Computed values

Crystal, Space group, Case, Theory, Remark, Result, experimental value
scandium lutetium aluminum oxide Sc₂LuAlO₆, P-6m2, -, PBEsol, without LO-TO splitting, ω_max(Γ) 791 cm^-1, -
lanthanum yttrium lutetium oxide La₂YLuO₆, P3m1, -, PBE, -, formation energy -3.42 eV/atom, -
ordered PdGe₀.₅Si₀.₅, Pmn2₁, -, vdW-DF-cx, -, density of states N(E) averaged over approximately EF ± 0.2 eV 0.247 states/eV per atom, -
Cd₄SSe₂Te, Pm, -, PET-MAD-S 1.6 (machine-learned potential), -, polycrystalline shear modulus in the Voigt-Reuss-Hill approximation 13.57 GPa; Young's modulus (Voigt–Reuss–Hill average) 37.11 GPa, -
iridium palladium silicide IrPdSi₄, R-3m, pressure: 2 GPa, r2SCAN, -, mean atomic volume 15.4 Å^3/atom, -
spinel CdCr₂O₄, -, FM ordering, PBE, doubtful: it includes the strain energy of another functional's geometry, formation energy -1.83 eV/atom, -
ordered Ta₀.₅Nb₀.₅P, Imm2, -, PBE, -, largest Ta–ligand distance in the first coordination shell 2.544 angstrom, -
SnPd4Te5Se5, P3m1, -0.75% uniaxial strain along [1-100], rev-vdW-DF2, -, mean atomic volume 23.3 Å^3/atom, -
ordered Zr₀.₅Ti₀.₅Si, Pmc2₁, -, PBE, -, density of states N(E) averaged over approximately EF ± 0.4 eV 0.393 states/eV per atom, -
NbAl intermetallic, P4/mmm, -, PBE, -, calculated density 5.908 g/cc; mean nearest-neighbour distance 2.835 angstrom; lattice constant a 2.835 angstrom; c 4.192 angstrom; average distance from the Nb site to its 12 nearest neighbors 2.879 angstrom, -
ordered W₀.₇₅Mo₀.₂₅Se₂, Pmm2, "+1.6% uniaxial deformation along [100], cell otherwise fixed", GFN1-xTB (tight binding), -, "reciprocal of the direction-averaged inverse hole effective mass 0.728 m₀; total energy per atom referenced to zero strain 2.433 meV/atom; uniaxial stress (+ tensile, − compressive) 2.514 GPa", -
Ge4SnSe5, R-3m, -, PBE, -, calculated density 5.639 g/cc; mean nearest-neighbour distance 2.857 angstrom; lattice constant a 4.055 angstrom; c 49.89 angstrom; average distance from the Ge site to its 6 nearest neighbors 2.843 angstrom, -
Sb2SeTe2, -, "sheet, +1% biaxial strain in its plane", HSE06@PBE, doubtful, ionization potential 5.29 eV, -
lithium gallium oxide LiGaO₂, Pna2₁, "-1.5% uniaxial deformation along [010], cell otherwise fixed", HSE06@PBE, -, calculated lowest direct bandgap 5.083 eV, unstrained LiGaO2 (Pna21): band gap = 5.2 eV
wurtzite AlAs, P63mc, -, GW (G0W0 from PBEsol), -, calculated lowest direct bandgap 2.447 eV, AlAs (F-43m): smallest direct gap = 2.9 eV (300 K)
MnFe intermetallic, P4/mmm, (100)-plane biaxial strain: -3%, PBEsol, doubtful, mean atomic volume 9.7 Å^3/atom, -
magnesium tin oxide MgSnO₂, Pm, -, PBE+D3(BJ), -, d_min(O–first shell) 1.976 angstrom; largest O–ligand distance in the first coordination shell 2.311 angstrom, -
Ga₃Al₄PAs₆, Cm, -, AM05, doubtful: it includes the strain energy of another functional's geometry, formation energy -0.40 eV/atom, -
GaAlBi2, P-4m2, +2% uniaxial strain along [001], r2SCAN, -, lowest q = 0 optical phonon frequency ν_opt (minus sign if imaginary) 41.19 cm^-1, -
Te₃O₄, Pmmm, pressure: 4 GPa, MACE-MPA-0+D3(BJ) (machine-learned potential), -, mean atomic volume 20.2 Å^3/atom, -
Pb3V2O7, Ccce, -, PBE+U, -, formation energy -1.96 eV/atom, -
lutetium aluminum hafnium oxide LuAlHfO₅, Amm2, -, PBEsol, -, reciprocal of the direction-averaged inverse hole effective mass 1.747 m₀, -
Al, Fm-3m, -, SCAN, -, mean atomic volume 16.1 Å^3/atom, volume = 16.60 Å³/atom (diffraction)
PdAu, R-3m, "+2.4% uniaxial strain along [1-100], other dimensions held", PBE, -, mean nearest-neighbour distance 2.868 angstrom; d_min(Pd–first shell) 2.868 angstrom; largest Pd–ligand distance in the first coordination shell 2.933 angstrom, -
scandium hydride ScH₂, Fm-3m, at the lattice parameters of LuH₂, PBEsol, -, "density of states N(E) averaged over approximately EF ± 0.2 eV 0.273 states/eV per atom; mean Fermi speed 5.055 10⁵ m/s; Drude ħω_p (rms average over x, y and z) 4.309 eV; ρ0λ averaged over transport directions 13.71 10⁻¹⁶ Ω m²", -
hafnium silver carbide HfAg₃C, Pm-3m, -, PBEsol, -, formation energy 0.88 eV/atom, -
Co₂GaSn intermetallic, P4/mmm, pressure: 6 GPa, LDA, -, mean Fermi speed 4.363 10⁵ m/s; largest local magnetic moment (spin contribution) 0.701 μB, -
TaWS2Se2, P3m1, -, vdW-DF2, -, density of states N(E) averaged over approximately EF ± 0.2 eV 0.445 states/eV per atom, -
lead hafnium titanium oxide Pb₂HfTiO₆, Fm-3m, "+2.4% uniaxial deformation along [110], cell otherwise fixed", PBEsol, -, "total energy per atom referenced to zero strain 4.404 meV/atom; uniaxial stress (+ tensile, − compressive) 5.051 GPa", -
GeSi7, Cm, at 1.5 GPa, GFN1-xTB (tight binding), -, mean atomic volume 21.9 Å^3/atom, -
TiWCN, R3m, -, RPBE, -, calculated E_gap 0.00 eV, -
zirconium oxide ZrO₂, -, 2D sheet, LDA, -, average in-plane Young's modulus Y2D 164.5 N/m, -